DFT results

compound; space group; case; experimental value; method; remark; result
orthorhombic Ge4 Nb1 Zr1; F222; -; -; PET-MAD-S 1.6 (machine-learned potential); -; bulk modulus 120 GPa
trigonal Al1 Ga1 N2; P3m1; +1% strain applied along the [0001] axis; -; DFT (PBEsol); -; "lattice constant a 3.140 Å; lattice constant c 5.146 Å; density 4.712 g/cm³; mean distance to the nearest neighbour 1.914 Å; shortest distance from N to its first shell of neighbours 1.907 Å; longest distance from N to its first shell of neighbours 1.970 Å"
orthorhombic As1 B6 N5; Amm2; -; -; PBE+D3(BJ); -; formation energy -0.60 eV per atom
Ti3Nb3Al2C4; P-3m1; +3% biaxial strain in the (10-10) plane; -; DFT (PBE); -; volume 13.8 Å³ per atom
trigonal Cd1 O2 Zn1; P3m1; (0001)-plane biaxial strain: +2%, cell clamped out of plane; -; PET-OMat-S (machine-learned potential); -; lowest optical phonon at the zone centre (negative if imaginary) 78.45 cm⁻¹
Cl1 K1; -; -; density = 2 g/cm³ (sylvite, specific gravity, rounded), a = 6.293 Å (sylvite, rock salt, 298 K, X-ray diffraction); DFT (PBE); -; "density 1.905 g/cm³; mean distance to the nearest neighbour 3.191 Å; lattice constant a 6.382 Å; mean distance from the K site to its 6 nearest neighbours 3.191 Å"
orthorhombic Cd2 Mn1 O6 V1; Cmcm; -; -; PBE+U; -; largest spin moment on one atom 1.880 μB
monoclinic S3 Te5 W4; Pm; -; -; DFT (r2SCAN); doubtful: it includes the strain energy of another functional's geometry; formation energy -0.32 eV per atom
C15 HfW2; Fd-3m; -; -; DFT (r2SCAN); -; lowest optical phonon at the zone centre (negative if imaginary) 133.6 cm⁻¹
AlB2-type YB2; P6/mmm; -; volume = 11.98 Å³/atom (diffraction); DFT (PBE); -; volume 12.1 Å³ per atom
rhombohedral Ga1 In1 O3; R32; -; -; DFT (PBE); doubtful: it includes the strain energy of another functional's geometry; formation energy -1.62 eV per atom
cubic Cd2 Ga1 Tb1; Fm-3m; -; -; DFT (PBE); -; calculated band gap 0.00 eV
monoclinic N7 Sc4 Y3; Cm; -1% equibiaxial strain in (001); -; SevenNet-l3i5 (machine-learned potential); -; volume 12.8 Å³ per atom
MnFe2CoB2; Cm; +0.8% biaxial strain in the (001) plane; -; DFT (r2SCAN); -; "density of states within about 0.2 eV of the Fermi level 0.494 states/eV per atom; spin polarisation near the Fermi level -52.39 %; largest spin moment on one atom 2.825 μB"
rhombohedral C2 Co1 Fe1 O6; R-3; -; -; DFT (PBEsol); -; "density of states within about 0.2 eV of the Fermi level 0.820 states/eV per atom; spin polarisation near the Fermi level -100 %; largest spin moment on one atom 3.464 μB"
Cd1 Se1; -; freestanding sheet; -; DFT (PBE); doubtful; ionization potential 5.38 eV
tetragonal As3 Ga2 In1; I-4m2; -; -; PBE+D3(BJ); without LO-TO splitting; highest zone-center phonon frequency 255 cm⁻¹
cubic BaTiO3; Pm-3m; -; volume = 13.14 Å³/atom (298 K, diffraction); WC; -; volume 12.6 Å³ per atom
AuAlSb4O12; P2/m; -; -; DFT (PBE); -; mean distance from the Au site to its 6 nearest neighbours 2.354 Å
monoclinic Ag2 Cu3 Pd1 Sn2; Pm; +1.5% shear, axes [010] and [001]; -; PET-OMAD-S (machine-learned potential); -; "energy relative to the unstrained cell 0.485 meV/atom; shear stress 0.648 GPa"
monoclinic Li2 S4 Sc1 Y1; C2/m; -; -; DFT (r2SCAN); -; formation energy -2.09 eV per atom
La2GeI2; R-3m; -; -; rev-vdW-DF2; -; formation energy -1.49 eV per atom
trigonal Cr1 Hf1 N3 Zr1; P3m1; -; -; SevenNet-l3i5 (machine-learned potential); "not the ground state; without LO-TO splitting"; highest zone-center phonon frequency 520 cm⁻¹
tetragonal Ga1 Li1 O2; P4/mmm; +1.6% strain applied along the [001] axis; -; DFT (LDA); -; mean transverse strain -0.347 %